| Formula | Symmetry | System | Functional | Remark | Result | measured |
|---|---|---|---|---|---|---|
| B31 nickel monosilicide | - | +1% biaxial strain in the (100) plane | GFN1-xTB (tight binding) | doubtful: it relaxed to a cell whose proportions differ from the given one's by over 8% | softest optical mode frequency at q = 0 (negative if unstable) 69.37 cm^-1 | - |
| Ca2AlTaO6 | Fm-3m | - | r2SCAN | - | formation energy per atom -3.31 eV per atom | - |
| RbMgAs3O6 | R3 | - | r2SCAN | - | volumetric mass density 3.507 g/cm^3; average nearest-neighbor distance 1.858 Å; lattice parameter a 9.480 Å; c lattice constant 7.856 Å; mean bond length between the As site and its 2 nearest neighbours 1.746 Å | - |
| Heusler Co2MnGa | - | - | HSE06 | doubtful | formation energy per atom -0.26 eV per atom | formation enthalpy -120 kJ/mol (powder, 298 K, high-temperature direct synthesis calorimetry) |
| HfV2PtS8 | C2/m | - | PBEsol | - | B0 47 GPa | - |
| CaMn2NAs | Cmcm, #63 | - | HSE06 | doubtful: it relaxed to a cell whose proportions differ from the given one's by over 8% | volume 16.9 A^3/atom | - |
| Ta2TiCo9 | P-3m1 | -3% biaxial strain in the (0001) plane | EAM (force field) | - | softest optical mode frequency at q = 0 (negative if unstable) 84.97 cm^-1 | - |
| Sr3Al2As4 | C2/m, #12 | - | PBEsol | - | volumetric mass density 4.409 g/cm^3; average nearest-neighbor distance 2.630 Å; lattice parameter a 14.02 Å; unit-cell parameter b 4.164 Å; c lattice constant 9.673 Å; conventional unit cell angle β 124.7 degrees | Sr3Al2As4 (monoclinic, C2/c): density 4.259 g/cm³ (200 K, from X-ray cell) |
| Li3Ga | Fm-3m, #225 | -3.6% biaxial strain in the (110) plane | HSEsol | - | density of states within about 0.2 eV of the Fermi energy 0.320 states/eV per atom; average Fermi velocity 9.745 10⁵ m/s; E_strained − E_unstrained 9.273 meV/atom; average in-plane stress (σxx + σyy)/2 (tensile > 0) -3.096 GPa | - |
| SrIn2Ag3 | P6/mmm | - | PBEsol | - | ρλ perpendicular to the c-axis 16.89 10⁻¹⁶ Ω m²; ρ × λ parallel to the c axis 12.18 10⁻¹⁶ Ω m²; Poisson's ratio νH in the Hill approximation 0.317; longitudinal wave speed cL in a polycrystal 3.580 km s⁻¹; transverse acoustic velocity vT in polycrystalline form 1.853 km s⁻¹; θD from elastic constants 218.0 K | - |
| YAgO2 | C2/m, #12 | - | PBEsol | doubtful: it relaxed to a cell whose proportions differ from the given one's by over 8% | calculated bandgap energy 2.56 eV | - |
| Li3UO4 | I4/mmm, #139 | - | r2SCAN | - | volume 10.4 A^3/atom | - |
| CsScTe2 | R-3m | - | B3LYP | - | calculated bandgap energy 2.04 eV | - |
| Hf3ZrAl2 | P-3m1, #164 | - | MACE-MPA-0 (machine-learned potential) | - | formation energy per atom -0.28 eV per atom | - |
| rock salt scandium nitride | - | -1.5% biaxial strain in the (110) plane | LAK | - | volume 11.4 A^3/atom | unstrained ScN (Fm-3m): volume 11.46 Å³/atom (diffraction) |
| β-MoGe2 | I4/mmm | +4.5% shear strain between [001] and [100] | rVV10 | - | density of states within about 0.2 eV of the Fermi energy 0.307 states/eV per atom; average Fermi velocity 3.819 10⁵ m/s; E_strained − E_unstrained 12.60 meV/atom; shear stress component 5.684 GPa | - |